With HSE06, we obtain for NbO(N2H6)F5·H2O (Pnma) a calculated smallest direct band-gap energy E_g,dir of 6.66 eV and a calculated band gap including spin-orbit coupling of 6.66 eV.
With HSE06, we obtain for O9 S3 Sr1 (P21) a calculated smallest direct band-gap energy E_g,dir of 5.09 eV and a calculated band gap including spin-orbit coupling of 5.01 eV.
Calculations on Li3 Np1 Se6 Ti2 (C2/m) with HSE06 yield a calculated smallest direct band-gap energy E_g,dir of 1.19 eV.
With HSE06, we obtain for Ca6 I3 N2 P1 (C2/m) a calculated smallest direct band-gap energy E_g,dir of 2.98 eV, a calculated band gap including spin-orbit coupling of 2.93 eV and a calculated E_g^dir (with SOC) of 2.97 eV.
With HSE06, we obtain for Ag2 Ge1 Mg1 O4 (I-4) a calculated smallest direct band-gap energy E_g,dir of 2.19 eV and a calculated band gap including spin-orbit coupling of 1.93 eV.
With HSE06, we obtain for Mn1 Na5 O4 (Pmn21) a calculated smallest direct band-gap energy E_g,dir of 3.04 eV.
With HSE06, we obtain for GdErO2Se (P3m1) (remark: 4f levels left out) a calculated smallest direct band-gap energy E_g,dir of 3.29 eV.
With HSE06, we obtain for potassium hexahydroxostannate(IV) (R-3) a calculated smallest direct band-gap energy E_g,dir of 5.73 eV, a calculated band gap including spin-orbit coupling of 5.72 eV and a calculated E_g^dir (with SOC) of 5.72 eV.
With r2SCAN+rVV10, we obtain for In1 K2 Rb1 Sb2 (Ibam) a calculated smallest direct band-gap energy E_g,dir of 1.02 eV and a calculated band gap including spin-orbit coupling of 0.90 eV.
Calculations on GaPO4·H2O (C2/c) with HSE06 yield a calculated smallest direct band-gap energy E_g,dir of 6.39 eV and a calculated band gap including spin-orbit coupling of 6.39 eV.
Calculations on Fe1 Ga1 Mn2 O6 (P1) with HSE06 yield a calculated smallest direct band-gap energy E_g,dir of 1.81 eV.
Calculations on Ba1 S4 Th1 Tl2 (P2/m) with HSE06 yield a calculated smallest direct band-gap energy E_g,dir of 2.24 eV, a calculated band gap including spin-orbit coupling of 1.93 eV and a calculated E_g^dir (with SOC) of 2.10 eV.
With HSE06, we obtain for Cr1 Ni3 O16 P4 (Pm) a calculated smallest direct band-gap energy E_g,dir of 0.69 eV.
Calculations on Cr1 F6 Y1 (C2/m) with HSE06 yield a calculated smallest direct band-gap energy E_g,dir of 5.80 eV.
With HSE06, we obtain for Br8 Pa1 Sn2 (C2/m) a calculated smallest direct band-gap energy E_g,dir of 2.95 eV.
With r2SCAN+rVV10, we obtain for C11H7Co2N3O7 (P-1) a calculated smallest direct band-gap energy E_g,dir of 1.66 eV.
With r2SCAN+U+rVV10, we obtain for Co2 Fr6 O5 (Cm) a calculated smallest direct band-gap energy E_g,dir of 1.41 eV and a calculated band gap including spin-orbit coupling of 1.41 eV.
Calculations on Ag1 Ba1 F6 In1 (P312) with HSE06 yield a calculated smallest direct band-gap energy E_g,dir of 4.44 eV and a calculated band gap including spin-orbit coupling of 4.32 eV.
With HSE06, we obtain for Ag2 Se4 W1 (I-42m) a calculated smallest direct band-gap energy E_g,dir of 2.01 eV, a calculated band gap including spin-orbit coupling of 1.64 eV and a calculated E_g^dir (with SOC) of 1.97 eV.
Calculations on K1 Pr1 Te4 (P4/nbm) with GW (G0W0@r2SCAN) (remark: 4f levels left out) yield a calculated smallest direct band-gap energy E_g,dir of 1.99 eV, a Z_VBM of 0.77, a renormalisation factor Z at the conduction-band minimum of 0.77, a calculated band gap including spin-orbit coupling of 1.09 eV and a calculated E_g^dir (with SOC) of 1.92 eV.
With HSE06, we obtain for BaMn(PO4)ClF (P21/c) a calculated smallest direct band-gap energy E_g,dir of 2.57 eV.
In experiments on BiOF (P4/nmm), the band gap is 3.6 eV (approximate value) and the band gap is 3.93 eV (powder, diffuse reflectance). With HSE06, we obtain for bismuthyl fluoride (Pnma) a calculated smallest direct band-gap energy E_g,dir of 4.45 eV, a calculated band gap including spin-orbit coupling of 4.12 eV and a calculated E_g^dir (with SOC) of 4.15 eV.
Calculations on C8H2Cu2O6 (R-3) with HSE06 yield a calculated smallest direct band-gap energy E_g,dir of 2.52 eV.
With HSE06, we obtain for beryllium polyphosphate (C2221) a calculated smallest direct band-gap energy E_g,dir of 8.13 eV and a calculated band gap including spin-orbit coupling of 7.93 eV.